Calculations on Mg5PdGa [P4/mmm] with r2SCAN-L yield a calculated band gap of 0.00 eV.
Calculations on Bi2Pd [C2/m] with HSE06 yield a volume of 24.6 Å³/atom. Measurements on Bi2Pd (I4/mmm) find a volume of 24.46 Å³/atom (diffraction).